Computed values

PBEsol predicts that Zr4In2CO (P-3m1) (remark: without LO-TO splitting) has an ω_max(Γ) of 591 cm⁻¹.
evGW0@r2SCAN gives gallium aluminum nitride (GaAl2N3) (Immm) (+1.5% biaxial strain in the (010) plane, other dimensions held) a computed smallest direct gap of 4.288 eV. In the lab, GaAl2N3 (alloy, P63mc) shows a band gap of 4.87 eV (film, optical transmittance and reflectance).